Computed values

HfTe₅, sulfur incorporated on the tellurium sublattice (S_Te) (next to 2 Hf and 1 Te) in a sheet, 3.33% S-doped; HSE (remark: doubtful: the k-points may have missed a band edge, or a crossing of bands); electron affinity 4.34 eV
Ir₉Ce₂La [R3m]; DFT-LDA; energy of mixing from LaIr3 and CeIr3 in the R-3m structure 6.480 meV/atom
BaNCSCl [P2₁/m]; RPBE; calculated band gap 4.15 eV
Ga3AlP2As2 [Cm], (010) surface, 9.9 Å film; PBEsol+SOC; electron affinity 4.39 eV
rock-salt ZnO [Fm-3m], (001) surface, 14.9 Å film; GGA-PBEsol; mean distance to the nearest neighbour 2.126 Å; distance between the film's outermost nuclei 12.86 Å; shortest distance between two atoms 2.105 Å
YKS₂ [R-3m]; GGA-PBE; energy of formation -1.92 eV/atom
NiAl7 [I4/mmm], Ga substituting for Al (next to 12 Al), 3.57% Ga; GGA-PBEsol; density of states within about 0.4 eV of the Fermi level 0.347 states/eV per atom
TiGeSb [P4/nmm], (100) surface, 7.4 Å thin film; GGA-PBEsol; work function 4.27 eV
InGaAlP3 [P3m1], (11-20) surface, 8.0 Å film; GGA-PBE; ionization energy 5.47 eV
SnSSe [C2/m], ultrathin sheet, 3-layer; PBE+D3(BJ); calculated band gap 0.79 eV; vs experiment: SnSSe (alloy, P-3m1): band gap = 1.59 eV (nanostructure, diffuse reflectance)
WSeTe, neutral selenium on the tellurium site (Se_Te) in a sheet, calculated in a cell of 36 atoms; GGA-PBEsol (remark: doubtful); electron affinity 3.49 eV
B3 AlP, neutral native aluminum interstitial (Alᵢ), calculated in a cell of 54 atoms; PBE+D3(BJ) (remark: doubtful); net spin moment of the cell 0.000 μB; largest spin moment on one atom 0.000 μB
wurtzite BN; GW (G0W0 from PBE); calculated band gap 6.73 eV; vs experiment: BN (phase not stated): band gap = 6.0 eV
TaVC₂ [P4/mmm], (110) surface, 8.6 Å thin film; SevenNet-l3i5 (machine-learned potential); surface energy 1.67 J/m2
ordered In₀.₅Sc₀.₅N [P3m1], with -1% equibiaxial strain applied parallel to (0001); GGA-PBEsol; lattice constant a 3.500 Å; lattice constant c 5.531 Å
In₄Au [C2/m], (100) surface, 6.0 Å thin film; rSCAN (remark: doubtful: it includes the strain energy of another functional's geometry); surface energy 0.45 J/m2
B₂CSe [R3m], neutral boron on the carbon site (B_C), 28-atom supercell, elemental reference states; PET-OMat-S (machine-learned potential); defect formation energy 1.51 eV
zinc-blende Si₀.₅Ge₀.₅, (110) surface, film thickness: 21.8 Å, termination: H; HSE06@PBE; calculated smallest direct gap 1.472 eV
SnHfO₄ [P2₁/c], (010) surface, 4.8 Å thin film; GGA-PBE; electron affinity 5.17 eV
InGaAl8P10 [Pm]; GGA-PBE; energy of formation -0.56 eV/atom
Al₂GaAsSb₂ [Imm2], (010) surface, 19.1 Å thin film; r²SCAN; mean distance to the nearest neighbour 2.532 Å; distance between the film's outermost nuclei 17.49 Å; shortest distance between two atoms 2.431 Å
ordered In₀.₄Al₀.₆Sb [Cm]; GGA-PBE; lattice constant a 7.823 Å; lattice constant b 4.518 Å; lattice constant c 18.62 Å
IrRu₂HfO₈ [P2/m]; GGA-PBE; density of states within about 0.4 eV of the Fermi level 0.579 states/eV per atom
NiCoF₄ [Cmmm], chromium incorporated on the cobalt sublattice (Cr_Co), site fraction 1/4; DFT-LDA; density of states within about 0.4 eV of the Fermi level 0.765 states/eV per atom; spin polarisation near the Fermi level -25.90 %; net spin moment of the cell 4.637 μB; largest spin moment on one atom 2.910 μB
ordered GaAs₀.₈Sb₀.₂ [Cm], (010) surface, 6.1 Å thin film; GGA-PBEsol (remark: doubtful: the gap is so narrow that the bands may be crossed or inverted); calculated band gap 0.08 eV
CoRh [P-6m2], (11-20) surface, 5.3 Å thin film; PET-OMat-S (machine-learned potential); surface energy 2.40 J/m2
Al₃CuCo [P3m1], (11-20) surface, 4.0 Å thin film; GGA-PBEsol; work function 4.56 eV
rutile GeO2 [P42/mnm], (100) surface, 6.6 Å film; LAK; ionization energy 8.93 eV
Mo₃TaS₈ [P-6m2], chlorine incorporated on the sulfur sublattice (Cl_S) (site 4 of 4), site fraction 1/24; GFN1-xTB (tight binding); density of states within about 0.4 eV of the Fermi level 0.332 states/eV per atom
Li9P2N [R-3m]; DFT-LDA (remark: doubtful: it includes the strain energy of another functional's geometry); energy of mixing from Li3N and Li3P in the P6/mmm structure 40.98 meV/atom
ordered W₀.₅Mo₀.₅S₀.₅Se₁.₅ [P3m1], neutral selenium vacancy (V_Se) (site 3 of 3), 24-atom supercell, elemental reference states; rev-vdW-DF2; defect formation energy 3.11 eV
TaNbN2 [Pmc21], (010) surface, 11.5 Å film; GGA-PBE; density of states within about 0.2 eV of the Fermi level 0.421 states/eV per atom